First-principles data

Within RPBE, the (11-20) surface of InGaSb2 [P3m1] (8.9 Å film) is found to have an electron affinity χ of 3.67 eV.

Within RPBE, the (010) facet of orthorhombic AgAlO2 [Pna21] (6.9 Å film) is found to have an electron affinity χ of 4.70 eV.

Within HSEsol, a freestanding sheet of beta-InSe [P63/mmc] (1 layer) is found to have an electron affinity χ of 4.16 eV. Measurements on InSe (layered, R3m) find an electron affinity of 4.45 eV (few layers).

Within DFT (PBE), the (11-20) facet of trigonal Al2AsSb [P3m1] (8.4 Å film) is found to have an electron affinity χ of 3.80 eV.

The (110) surface of beta-cristobalite SiO2 [I-42d] (8.8 Å film) was studied in DFT (PBE), where its electron affinity χ equals 4.03 eV. Experimentally, SiO2 (amorphous) has an electron affinity of 0.9 eV (300 K, approximate).

The (10-10) surface of TlBiTe2 [R-3m] (6.6 Å film) was studied in HSE03 (remark: doubtful: the step to a band edge, which was taken from another method's bands, may not hold here), where its electron affinity χ equals 4.31 eV.

The (11-20) facet of 2H-GaAs (10.0 Å film) was studied in HSE06@PBE, where its electron affinity χ equals 3.65 eV. Experimentally, GaAs (F-43m) has an electron affinity of 4.07 eV (300 K).

A (11-20)-oriented film of MgCdS2 (about 8 Å thick ({110} on the underlying cubic axes)) was studied in HSE06@PBE, where its electron affinity χ equals 3.59 eV.

Within DFT (PBEsol), the (10-10) surface of Li6SbAs [R-3m] (3.9 Å film) is found to have an electron affinity χ of 2.19 eV.

The (010) facet of orthorhombic Zn3S2Se [Imm2] (11.6 Å film) was studied in optB88-vdW, where its electron affinity χ equals 4.04 eV.

A (110)-oriented film of InP (about 8 Å thick, with Sb for the outermost P) was studied in HSE06@PBE, where its electron affinity χ equals 3.53 eV.

Within DFT-LDA, a freestanding sheet of rhombohedral Na2H6SnO6 [R-3] (2 layers) is found to have an electron affinity χ of 2.46 eV.

A sheet of 1T-PtSe2 [P-3m1] (1 layer) was studied in PBE+D3(BJ), where its electron affinity χ equals 4.32 eV.

Within DFT (PBE), the (100) facet of monoclinic Mg3Zn2HgO6 [C2] (14.7 Å film) is found to have an electron affinity χ of 4.74 eV.

A freestanding sheet of As2Te3 was studied in DFT (PBEsol), where its electron affinity χ equals 4.15 eV.

The (010) facet of orthorhombic GeSiO4 [Cmmm] (6.1 Å film) was studied in MS2, where its electron affinity χ equals 5.22 eV.

Within r2SCAN meta-GGA, the (110) facet of ferroelectric NaNO2 (14.8 Å film) is found to have an electron affinity χ of 3.23 eV.

The (110) facet of GaSb (11.0 Å film) was studied in revPBE, where its electron affinity χ equals 3.77 eV. When it is measured, the electron affinity is 4.06 eV (single crystal, (110) face, photoelectric threshold minus gap).

The (11-20) facet of rhombohedral ScHgGaO4 [R3m] (5.0 Å film) was studied in DFT-LDA, where its electron affinity χ equals 4.68 eV.

Within HSE06@PBE, the (010) facet of orthorhombic InGaAsP [Pmc21] (7.2 Å film) is found to have an electron affinity χ of 3.59 eV.

The (11-20) facet of A-type Y2O3 [P-3m1] (5.5 Å film) was studied in DFT (PBEsol), where its electron affinity χ equals 1.71 eV. When Y2O3 (Ia-3) is measured, the electron affinity is 1.84 eV.

Within DFT (PBEsol), the (11-20) facet of trigonal In3P2Sb [P3m1] (8.6 Å film) is found to have an electron affinity χ of 3.94 eV.

A freestanding sheet of rhombohedral In2TeSe [R3m] (1 layer) was studied in r2SCAN+D3(BJ) (remark: doubtful), where its electron affinity χ equals 3.98 eV.

Within DFT (PBEsol), the (10-10) facet of hexagonal KSnAs [P63mc] (3.6 Å film) is found to have an electron affinity χ of 3.70 eV.

The (11-20) facet of wurtzite SiGe [P63mc] (7.9 Å film, hydrogen-capped) was studied in DFT (PBE), where its electron affinity χ equals 3.11 eV.

Within revTPSS, the (11-20) surface of PbCdSeTe [R3m] (8.7 Å film) is found to have an electron affinity χ of 3.38 eV.

The (010) facet of orthorhombic TiSiO4 [Cmmm] (15.9 Å film) was studied in SCAN, where its electron affinity χ equals 6.64 eV.

Within DFT (PBE), the (110) facet of zinc-blende GaN (9.6 Å film) is found to have an electron affinity χ of 4.30 eV. As measured, GaN (P63mc) has an electron affinity of 4.1 eV.

Within DFT (PBEsol), the (110) facet of orthorhombic LaSO [Cmce] (8.0 Å film) is found to have an electron affinity χ of 1.72 eV.

The (10-10) facet of hexagonal diamond Si (6.7 Å film, hydrogen-capped) was studied in DFT (PBE), where its electron affinity χ equals 3.65 eV.

The (11-20) surface of NaBiS2 [R-3m] (16.3 Å film) was studied in revPBE+D3(BJ), where its electron affinity χ equals 3.03 eV.

Within DFT (PBEsol), the (010) surface of ZrTiO4 [P21/m] (3.8 Å film) is found to have an electron affinity χ of 3.53 eV.